First-principles data

Crystal  Symmetry  Case  observed  Functional  Remark  Result
Al₂Ge₂O₇  C2/c, #15  -  volume 11.39 Å³/atom (diffraction)  r2SCAN meta-GGA  -  mean atomic volume 11.5 Å^3/atom
SrNiAl2  R3m  (11-20) surface, 4.2 Å film  -  vdW-DF3-opt1  doubtful: it includes the strain energy of another functional's geometry  surface formation energy 1.14 J/m²